Calculated properties

## AuCu2 in Fd-3m, no. 227
EAM (force field) results
volume: 14 Å³ per atom

## wurtzite AlN in P63mc, -0.5% biaxial strain in the (0001) plane
MEAM (force field) results
volume: 10 Å³ per atom
experiment: unstrained AlN (P63mc): volume 10.43 Å³/atom (diffraction)

## gamma-TiAl
PET-OMat-S (machine-learned potential) results
volume: 16 Å³ per atom

## Rb4BrF3 in Pm-3m, no. 221
PBEsol results
volume: 28 Å³ per atom

## K4ZnAs2 in R-3m, at 1.5 GPa
r2SCAN results
volume: 34 Å³ per atom
experiment: K4ZnAs2 (R-3m) at ambient pressure: volume 36.67 Å³/atom (293 K, diffraction)

## hcp Re, (0001) plane strained biaxially by +1.2%
PBEsol results
volume: 15 Å³ per atom
experiment: unstrained Re (P63/mmc): volume 14.71 Å³/atom (diffraction)

## AlBPSb in P3m1, no. 156, uniaxially strained by +1.6% along [0001]
r2SCAN results
volume: 20 Å³ per atom

## L12 ScAl3, P = 2.5 GPa
LDA results
volume: 16 Å³ per atom

## rock-salt SnSe in Fm-3m
PBE results
volume: 28 Å³ per atom
experiment: volume 27.27 Å³/atom (diffraction)

## Ti in Im-3m
r2SCAN results
volume: 17 Å³ per atom
experiment: volume 17.68 Å³/atom (298 K, diffraction)

## TiSi3C4 in P-4m2, no. 115, (001) plane strained biaxially by +1%
PET-OMat-S (machine-learned potential) results
volume: 11 Å³ per atom

## zinc-blende GaP
SCAN results
volume: 20 Å³ per atom
experiment: volume 20.24 Å³/atom (diffraction)

## ordered Zr0.25Ti0.75C in Pm-3m, no. 221
PBEsol results
volume: 11 Å³ per atom

## Li2CN2 in I4/mmm, no. 139
PET-OMat-S (machine-learned potential) results
volume: 12 Å³ per atom
experiment: volume 11.78 Å³/atom (diffraction)

## B4 MgSe
rSCAN results
volume: 26 Å³ per atom

## rutile GeO2, (001) plane strained biaxially by -3.6%
PBE+D3(BJ) results
volume: 9 Å³ per atom
experiment: unstrained GeO2 (P42/mnm): volume 9.20 Å³/atom (diffraction)

## griceite (LiF), P = 15 GPa
PBEsol results
volume: 7 Å³ per atom
experiment: LiF (Fm-3m) at ambient pressure: volume 8.17 Å³/atom (diffraction)

## CoPtIrAl3 in P4mm, no. 99
PBEsol results
volume: 13 Å³ per atom

## bromellite (BeO), P = 10 GPa
Tersoff (force field) results
volume: 7 Å³ per atom
experiment: BeO (P63mc) at ambient pressure: volume 6.90 Å³/atom (diffraction)

## AgAl in Pmmn, no. 59
MACE-MPA-0 (machine-learned potential) results
volume: 17 Å³ per atom
experiment: AgAl (R-3m): volume 17.18 Å³/atom (diffraction)

## Ca3BN3 in P4/mmm, no. 123
MS2 results
volume: 15 Å³ per atom
experiment: volume 14.78 Å³/atom (diffraction)

## CaSi2 in I4/mmm, no. 139
WC results
volume: 22 Å³ per atom
experiment: CaSi2 (P-3m1): volume 22.25 Å³/atom (diffraction)

## cubic BaCl2, P = 6 GPa
LDA results
volume: 27 Å³ per atom
experiment: BaCl2 (Fm-3m) at ambient pressure: volume 32.95 Å³/atom (diffraction)

## TaReMoP3 in P-6, no. 174
PBE+rVV10L results
volume: 15 Å³ per atom